Calculated properties

| Compound | Space group | Case | Theory | Result | lab value |
|---|---|---|---|---|---|
| (001)-oriented B₆Ba₅Ir₆ surface | I4/mmm | - | r2SCAN+rVV10 | surface energy γ 0.3 J/m2 | - |
| Hf₃Ti | P6₃/mmc | slab: large | r2SCAN | adsorption energy E_ads of Cl at the r2SCAN level -2.98 eV; E_ads of OH (r2SCAN) -2.85 eV; E_ads(Cl) − E_ads(OH) (r²SCAN) -0.13 eV | - |
| KMgSb | P4/nmm | - | r2SCAN | average volume per atom 32 Å³ per atom | volume = 31.65 Å³/atom (diffraction) |
| Cr₁₇FeSi₃₆ | P4/mmm | H interstitial | r2SCAN | interstitial hydrogen binding energy -1.41 eV; volume occupied by a single inserted H atom 3.9 Å3; M_tot(host cell + one H atom) − M_tot(host cell) 0.42 μ_B | - |
| rock-salt ZrC | Fm-3m | neutral C vacancy, C-rich | r2SCAN | defect formation energy 1.2 eV | - |
| CoFe₄Sb₄ | I4/m | - | r2SCAN, with faces that a learned potential relaxed and DFT didn't | 5 nm particle formation energy from slabs optimized with a machine learning potential rather than DFT 0.212 eV per atom | - |
| CaGa₂Sb₂ | R3̄m | - | r2SCAN+rVV10 | ΔEf -0.5 eV per atom | - |
| Al₃N₄Sc | Cmmm | - | HSE06 | calculated min. direct gap 2.96 eV | - |
| CoSiZr | P6̄2m | - | PBEsol | ΔEf -0.9 eV per atom | - |
| AlAs₈In₇ | P2₁3 | - | r2SCAN+rVV10 | mass per unit volume 5.43 g/cm^3; energy relative to competing phases 3 meV/atom; E_coh 3.31 eV per atom | - |
| AlCNSi | Pmn2₁ | - | r2SCAN | shear modulus 160 GPa; elastic modulus (E) 386 GPa | - |
| Co₂SiTa₃ | Fd3̄m | - | r2SCAN | net spin moment 0.3 μB/atom | - |
| AgAl₃₁Sn₁₆Te₁₆ | P2 | - | HSEsol | net spin moment 0.0 μB/atom | - |
| N₆Sn₂Zr₇ | R3̄m | - | r2SCAN | net spin moment 0.0 μB/atom | - |
| Cs₂PdTe₂ | Immm | - | r2SCAN+rVV10 | average volume per atom 38 Å³ per atom | - |
| Cu₂O₁₂Si₄Ti | C2/m | - | r2SCAN+U+rVV10 | average volume per atom 12 Å³ per atom | - |
| Nb₃O₁₀Ru₂ | Pna2₁ | metal: Li, role: cathode | r2SCAN | mean Li half-cell voltage on discharge to 1.5 V 2.52 V; Li storage capacity down to 1.5 V 293 mAh/g; ΔV/V (Li half-cell, discharged to 1.5 V) 26 % | - |
| (110)-oriented AuSeTl surface | Cmcm | slab: large | the study of adsorption in HSE06+D4 (starting from r2SCAN's structures) | sulfur adsorption energy E_ads at the HSE06-D4 level 0.24 eV | - |
| FHK₂ | R3̄m | - | r2SCAN | mass per unit volume 2.00 g/cm^3; energy relative to competing phases 5 meV/atom; E_coh 2.83 eV per atom | - |
| Si₂C₂H | P3̄m1 | - | r2SCAN+rVV10 | calculated energy band gap 2.0 eV | - |
| AlFe₂RuSc₂ | Cmcm | temperature: 1600 | PET-OMat, by classical dynamics at 300 K | αL(300 K) from MD with a universal MLIP 14.0 ×10⁻⁶ K⁻¹ | - |
| BiKNa₂O₄ | P2/c | - | HSE06 | calculated min. direct gap 2.62 eV; calculated energy gap including spin-orbit interaction 2.58 eV | - |
| AsLa₂Pt₂Si | Imm2 | - | r2SCAN | average volume per atom 23 Å³ per atom | - |
| Cl₇Nb₃ | Cmce | - | G0W0 with spin-orbit coupling | calculated energy band gap 1.8 eV | - |